First-principles data

With PBEsol, we obtain for orthorhombic TiSe in Pnma, No. 62 an average volume per atom of 16.8 A^3/atom. In the lab, it shows a volume of 17.56 Å³/atom (diffraction).
With HSE06, we obtain for La4PtO8 in Cmmm (at 3 GPa) a theoretical VBM–CBM gap of 3.23 eV.
Calculations on monoclinic C6F4I2 in P2_1/c, No. 14 (at 0.5 GPa) with r2SCAN+D3(BJ) yield an average volume per atom of 16.9 A^3/atom. In experiments on C6F4I2 (P21/c) at ambient pressure, the volume is 17.39 Å³/atom (180 K, diffraction).
Calculations on Sr2CuFeO3Se in P4/nmm with r2SCAN yield an average volume per atom of 15.5 A^3/atom.
With PBEsol, we obtain for rhombohedral TiW2Mo4Al in R3m, No. 160 (-1% uniaxial strain along [0001]) a theoretical VBM–CBM gap of 0.00 eV.
With r2SCAN+rVV10, we obtain for hexagonal Mg2Ga in P-62c, No. 190 (remark: doubtful: it includes the strain energy of another functional's geometry) a formation energy per atom of -0.15 eV per atom. In the lab, it shows a formation enthalpy of -35.1 kJ/mol (referred to solid Mg and solid Ga).
Calculations on orthorhombic Ag2AsOF5 in Imm2, No. 44 (+2% biaxial strain in the (001) plane) with PBEsol yield a strong-absorption onset (α = 10 μm⁻¹) of 4.956 eV, an optical reflectivity at a wavelength of 589 nm of 6.803 %, a refractive index at a wavelength of 589 nm of 1.702, an imaginary refractive index (589 nm) of 0.065, a refractive index at a wavelength of 193 nm of 1.776 and an imaginary refractive index (193 nm) of 0.472.
With PET-OMat-S (machine-learned potential), we obtain for rhombohedral Mg2ScPd9 in R-3m, No. 166 an average volume per atom of 17.4 A^3/atom.
With LDA (VWN), we obtain for tetragonal CoNi2Ga in P4/mmm, No. 123 (-1% biaxial strain in the (001) plane) a density of states N(E) averaged over approximately E_F ± 0.2 eV of 1.204 states/eV per atom, a ⟨v_F⟩ of 1.948 10⁵ m/s, a spin polarisation near the Fermi level of -66.33 % and a largest atomic spin magnetic moment of 1.195 Bohr magnetons.
With MACE-MPA-0 (machine-learned potential), we obtain for Na3Mn2BiO6 in C2 (+1.5% biaxial strain in the (001) plane) an average volume per atom of 13.2 A^3/atom.
Calculations on rhombohedral Ti3V3Ir2 in R32, No. 155 with MACE-MPA-0 (machine-learned potential) yield a compression modulus of 172 GPa.
Calculations on trigonal AlAsSiS in P3m1, No. 156 with PBEsol+D3 yield a theoretical VBM–CBM gap of 0.99 eV.
Calculations on tetragonal AsTaO4 in P-4m2, No. 115 with PBE0@PBE yield a theoretical min. direct gap of 3.568 eV.
With PBEsol, we obtain for CdAuGa in Pnma a theoretical VBM–CBM gap of 0.00 eV.
Calculations on monoclinic Ca2CuF8 in C2/m, No. 12 (+3% biaxial strain in the (010) plane) with r2SCAN yield a net magnetization of 0.09 μB/atom.
With PBEsol, we obtain for MnPd3Zn4 in P4/mmm (+2% biaxial strain in the (001) plane, other dimensions held) a theoretical VBM–CBM gap of 0.00 eV.
Calculations on hexagonal VGe2 in P6_222, No. 180 (+2.4% biaxial strain in the (11-20) plane) with PBEsol yield a density of states N(E) averaged over approximately E_F ± 0.2 eV of 0.675 states/eV per atom, a strain energy of 17.41 meV per atom and an average of the two in-plane principal stresses (tension taken as positive) of 7.737 GPa.
Calculations on tetragonal Pt5Au in P4/mmm, No. 123 with vdW-DF-C09 yield an average volume per atom of 15.5 A^3/atom.
Calculations on tetragonal Cr3Fe7Ni2Pd2 in P4mm, No. 99 with SevenNet-0 (machine-learned potential) yield a lowest zone-centre optic mode frequency (negative when imaginary) of 41.07 cm⁻¹.
Calculations on orthorhombic Li3PSe4 in Pmn2_1, No. 31 (-1.6% biaxial strain in the (010) plane) with HISS (remark: doubtful) yield an electron effective mass of 0.61 m0.
With vdW-DF-cx, we obtain for Hf2SnS4Se2 in P3m1 (at 1 GPa) a theoretical min. direct gap of 1.351 eV.
With PET-MAD-S 1.6 (machine-learned potential), we obtain for trigonal ordered Sn0.4375Ge0.4375Si0.125 in P3m1, No. 156 a formation energy per atom of 0.06 eV per atom.
With PBEsol, we obtain for tetragonal GdCo2Ge2 in I4/mmm, No. 139 (+4.5% shear strain between [001] and [100]) a ⟨d_NN⟩ of 2.434 angstrom, a minimum first-shell distance around Gd of 3.009 angstrom and a longest center-to-vertex distance in the Gd coordination polyhedron of 3.275 angstrom.
With PBEsol, we obtain for tetragonal BaMnAs in P4/nmm, No. 129 an average volume per atom of 25.9 A^3/atom.